## NaMgBO3 (space group P-1, no. 2)
r2SCAN results
calculated band gap E_g: 4.80 eV

## BSi2P (space group I-42d), at 8 GPa
DD-r2SCANH results
calculated band gap E_g: 0.88 eV

## iridium dioxide (IrO2) (space group P42/mnm, no. 136), +2% strain applied along the [100] axis
r2SCAN+SOC results
cell volume per atom: 10.7 A^3/atom
observed: unstrained IrO2 (P42/mnm): volume = 10.68 Å³/atom (diffraction)

## Ta3MoSnP3 (space group Amm2, no. 38), lattice parameters set to Ta3MoAsP3 values
r2SCAN results
calculated band gap E_g: 0.00 eV